First-principles data

the wurtzite magnesium telluride(112̄0) surface (P6₃mc) (film 6.9 angstroms in thickness) was studied in r2SCAN, where its ionisation energy equals 6.0 eV.

the PdAuSn₈(0 1 0) surface (C222) (film 11.6 angstroms in thickness) was studied in SevenNet-0 (machine-learned potential), where its surface energy per unit area equals 0.2 J/m².

the WC-type molybdenum mononitride(112̄0) surface (film 5.7 angstroms in thickness) was studied in SevenNet-0 (machine-learned potential), where its surface energy per unit area equals 1.2 J/m².

A gallium atom occupying a germanium lattice site (next to 6 Co and 3 Ti) in Ti₃Co₃Ge₂Si (P3) (1/6 substitution) was studied in LDA, where its average DOS within approximately ±0.4 eV of the Fermi level equals 0.750 states/eV per atom.

Within r2SCAN, NiCu₂Al₄ (R3m) is found to have an average DOS within approximately ±0.4 eV of the Fermi level of 0.417 states/eV per atom.

S substituting for N (site 5 of 8) in GeSi2N4 (Pm) (1 in 16) was studied in PBE, where its substitution energy equals 3.8 eV.

Within r2SCAN, ZrGa3 (I4/mmm) is found to have an average DOS within approximately ±0.2 eV of the Fermi level of 0.265 states/eV per atom and an average Fermi velocity of 7.861 10⁵ m/s.

Within r²SCAN+rVV10, KRb₃Se₂Br₆Cl₆ (R3m) (remark: doubtful: it includes the strain energy of another functional's geometry) is found to have an excess enthalpy over a mechanical mixture of R3̄m K₂SeBr₃Cl₃ and R3̄m Rb₂SeBr₃Cl₃ of 0.389 meV per atom.

Within r2SCAN, a neutral Al vacancy (site 3 of 4) in a sheet of Al8Te4SeS3 (32-atom cell) (remark: doubtful) is found to have an E_vac − EF of 5.0 eV.

Within r²SCAN+D3(BJ), the InGaNAs(112̄0) surface (P3m1) (film 3.6 angstroms in thickness) is found to have an ionisation energy of 5.4 eV.

orthorhombic SrCuO₂ was studied in PBE, where its a-axis length equals 3.656 angstrom, its b-axis length equals 16.27 angstrom, its lattice constant c equals 3.983 angstrom, its density equals 5.136 g cm⁻³, its average nearest-neighbor distance ⟨dNN⟩ equals 2.055 angstrom and its minimum interatomic distance equals 1.910 angstrom. Experimentally, it has a = 3.577, b = 16.342, c = 3.918 Å (orthorhombic zigzag-chain, single crystal, Cmcm setting, on the paper's own axes) and a density of 5.32 g/cm³ (single crystal, X-ray density).

Within WC, a nanosheet of W₂MoS₄Se₂ is found to have a conduction-band effective mass of 0.39 m₀.